crystal & symmetry & case & experimental value & theory & result \\
\hline
rhombohedral Be2KBO3F2 & R32, rhombohedral & uniaxial [11-20] strain of -0.8% & unstrained Be2KBO3F2 (R32): a = 4.427, c = 18.744 Å (diffraction), density = 2.4 g/cm³ (single crystal) & DFT-PBEsol & cell parameter along the c axis 18.87 angstrom; crystal density 2.402 g/cm^3; mean nearest-neighbour (NN) spacing 1.596 angstrom; minimum first-shell distance around B 1.372 angstrom; maximum first-shell B–neighbour separation r_max 1.373 angstrom; average transverse strain 0.297 % \\
rhombohedral InPO3 & R3m, rhombohedral & uniaxial [11-20] strain of +1.5% & - & rev-vdW-DF2 & cell parameter along the c axis 6.779 angstrom; crystal density 5.353 g/cm^3; mean nearest-neighbour (NN) spacing 1.681 angstrom; minimum first-shell distance around P 1.541 angstrom; maximum first-shell P–neighbour separation r_max 1.544 angstrom; average transverse strain -0.319 % \\
8H-ZnS & P63mc & +1% biaxial strain in the (10-10) plane & unstrained ZnS (8H, P63mc): a = 3.82, c = 24.96 Å; unstrained ZnS (β, hexagonal 6mm, P63mc): density = 4.1 g/cm³ (single crystal) & DFT-PBEsol & cell parameter along the c axis 25.02 angstrom; crystal density 4.156 g/cm^3; mean nearest-neighbour (NN) spacing 2.324 angstrom; minimum first-shell distance around S 2.323 angstrom; maximum first-shell S–neighbour separation r_max 2.338 angstrom; strain along the (10-10) plane normal -0.801 % \\
NaBa3N & P63/mmc & -3% biaxial strain in the (10-10) plane & unstrained NaBa3N (P63/mmc): c = 6.982 Å & DFT-PBEsol & cell parameter along the c axis 6.652 angstrom; crystal density 3.724 g/cm^3; mean nearest-neighbour (NN) spacing 2.957 angstrom; minimum first-shell distance around Ba 2.672 angstrom; maximum first-shell Ba–neighbour separation r_max 2.691 angstrom; strain along the (10-10) plane normal 2.607 % \\